Sc2Cr5B2C2 (space group Pbam) | DFT (PBE) | a-axis length 8.421 angstrom | unit-cell parameter b 9.069 angstrom | c 2.958 angstrom
ordered In₀.₅Ga₀.₂₅Al₀.₂₅As (space group Cm) | DFT (r2SCAN) | CBM effective mass 0.05 m₀
Al₃P₂As (space group P3m1) | DFT (PBE) (remark: without LO-TO splitting) | top zone-centre optical mode 455 cm-1
In3Ga2P3As2 (space group Imm2), -0.75% biaxial strain in the (010) plane | SevenNet-0 (machine-learned potential) | E_strained − E_unstrained 0.870 meV atom⁻¹ | ⟨σ∥⟩ (tension positive) -0.739 GPa
ScAs (space group Fm-3m), on the lattice of ScSb | PET-OMAD-S (machine-learned potential) | Hill shear modulus 31.38 GPa | Young's modulus E in the Hill approximation 73.30 GPa | elastic constant C11 70.50 GPa | elastic constant C12 19.94 GPa | elastic constant C44 36.26 GPa | isotropic Poisson ratio (VRH) 0.168
ordered ZnS₀.₅Se₀.₅ (space group P-4m2) | PBE+D3(BJ) | volume 21 Å3/atom
tetragonal BaTiO3 (space group P4mm) | DFT (r2SCAN) (remark: doubtful) | minimum Ti–neighbor distance d_min 1.821 angstrom
La4TiCAs4 (space group P-6m2), at 4 GPa | DFT (PBEsol) (remark: doubtful) | DOS near EF (about ±0.2 eV) 0.329 states/eV per atom
Ga₂NP (space group P3m1) | DFT (PBE) | volume 16 Å3/atom
zincblende magnesium sulfide | DFT (PBEsol) | crystal density 2.077 g cm⁻³ | average nearest-neighbor distance ⟨dNN⟩ 2.446 angstrom | a-axis length 5.649 angstrom | average Mg-site bond length (4 nearest neighbors) 2.446 angstrom [measured: a = 5.62 Å (zincblende); MgS (Fm-3m): density 2.68 g/cm³ (pycnometry)]
Co10NiCu (space group P3m1), +1.6% biaxial strain in the (0001) plane | DFT (PBE) | highest spin magnetic moment among all atomic sites 1.780 μ_B | ⟨σ∥⟩ (tension positive) 6.403 GPa
calcium hydride bromide (CaHBr) (space group P4/nmm), (001) plane strained biaxially by +2% | hybrid DFT (HSE06) | computed Eg^dir 4.881 eV
ordered Sc₀.₅Ga₀.₅N (space group R-3m), cell parameters taken from ScInN₂ | PET-MAD-S 1.6 (machine-learned potential) | elastic constant C11 256.5 GPa | elastic constant C12 55.88 GPa | elastic constant C13 5.13 GPa | elastic constant C33 314.0 GPa | elastic constant C44 20.08 GPa
BiScO3 (space group R3m) | DFT (PBEsol) | volume 14 Å3/atom [measured: BiScO3 (C2): volume 13.73 Å³/atom (diffraction)]
TiRu₃O₈ (space group C2/m), uniaxial [001] strain of -3% | DFT (r2SCAN) | a-axis length 9.239 angstrom | unit-cell parameter b 6.136 angstrom | c 4.412 angstrom | crystal density 6.361 g cm⁻³ | average nearest-neighbor distance ⟨dNN⟩ 1.936 angstrom | shortest bond length from O to its first coordination sphere 1.933 angstrom
Sn₂CO₆ (space group C222) | PW91 | computed Eg^dir 1.662 eV
strontium zirconate (SrZrO₃) (space group P4mm), cell parameters taken from SrTiO₃ | DFT (PBEsol) (remark: without LO-TO splitting) | top zone-centre optical mode 859 cm-1
Li2TaOsO6 (space group R3) | DFT (PBEsol) (remark: doubtful) | highest spin magnetic moment among all atomic sites 1.380 μ_B
luzonite Ga₀.₇₅Al₀.₂₅As (space group P-43m), (001) plane strained biaxially by +2.4% | GFN1-xTB (tight binding) | volume 24 Å3/atom
ScNbC₂ (space group R-3m), (0001) plane strained biaxially by +1% | DFT (PBE) | DOS near EF (about ±0.2 eV) 0.159 states/eV per atom | mean Fermi speed 5.268 10⁵ m/s
Ru3Pt (space group Pmm2), +1.6% uniaxial strain along [010], other dimensions held | DFT (PBE) | DOS near EF (about ±0.2 eV) 1.107 states/eV per atom | mean Fermi speed 3.850 10⁵ m/s
dicobalt arsenide (Co₂As) (space group P4/nmm) | DFT (PBEsol) | DOS near EF (about ±0.2 eV) 1.268 states/eV per atom | spin polarization around the Fermi energy -58.85 % | highest spin magnetic moment among all atomic sites 0.563 μ_B
AuGaTe2 (space group C2/m) | PET-MAD-S 1.6 (machine-learned potential) (remark: doubtful: it relaxed to a cell whose proportions differ from the given one's by over 8%) | formation energy per atom -0.1 eV/atom
Mg₂VFe₃O₈ (space group C2/m) | PBE+U | a-axis length 10.46 angstrom | unit-cell parameter b 6.022 angstrom | c 6.037 angstrom | lattice angle β of the conventional cell 125.0 °